Simulation summary

We ran r²SCAN on lithium thiophosphate (Li3PS4) (I-42m) and found that its volume per atom is 19.5 Å³/atom.
When the (10-10) surface of Pt2Al3 (P-3m1) (7.3 Å film) is calculated with vdW-DF-cx, the work function Φ is 4.61 eV.
In experiments on Sc2O3 (Ia-3), the shear modulus is 90.52 GPa (sonic resonance) and the Young's modulus is 229 GPa (powder, sonic resonance). When Sc2O3 (R-3c) is calculated with GGA-PBE, the Voigt–Reuss–Hill shear modulus is 81.83 GPa, the E_VRH is 212.2 GPa, the second-order elastic constant C11 is 307.8 GPa, the second-order elastic constant C12 is 146.5 GPa, the second-order elastic constant C13 is 107.6 GPa and the second-order elastic constant C33 is 246.2 GPa.
When a neutral Mo-on-S antisite in MoSeS (P-3m1) (under +3.6% of biaxial strain in the (0001) plane (on the ordered crystal's own axes), 24-atom cell) is calculated with rev-vdW-DF2 (remark: doubtful: the cells may differ in a second way, such as a distortion that only some of them made, so their differences needn't come from the stated change), the largest displacement magnitude among host-lattice atoms is 0.341 Å.
When FePt (P4/mmm) is measured, the volume is 13.70 Å³/atom (diffraction). We ran GGA-PBEsol on L10 iron platinum and found that its volume per atom is 13.4 Å³/atom.
We ran WC on the point defect Cl(Se) (next to 3 Hf) in SnHfSe4 (P-3m1) (1 in 16) (remark: doubtful: it includes the strain energy of another functional's geometry) and found that its substitution energy E_sub is -0.70 eV.
We ran PET-MAD-S 1.6 (machine-learned potential) on the point defect Hg(Cd) in cubic cadmium telluride (F-43m) (1 in 16) and found that its substitution energy E_sub is 0.75 eV.
We ran GGA-PBE on the (001) surface of C54 TiSi2 (Fddd) (8.5 Å film) and found that its density of states N(E) averaged over approximately E_F ± 0.2 eV is 0.775 states/eV per atom.
We ran PET-MAD-S 1.6 (machine-learned potential) on AlGaInP3 (P3m1) and found that its volume per atom is 22.1 Å³/atom.
When the (11-20) surface of CaMgTe2 (P3m1) (9.5 Å film) is calculated with AM05, the ionization potential is 5.39 eV.
We ran PBE+D3(BJ) on SnTiS2Se2 (Cm) and found that its formation energy per atom is -0.78 eV/atom.
When the (010) surface plane of InScLa2O6 (P2_1/c) (8.8 Å film) is calculated with GGA-PBEsol, the ionization potential is 5.73 eV.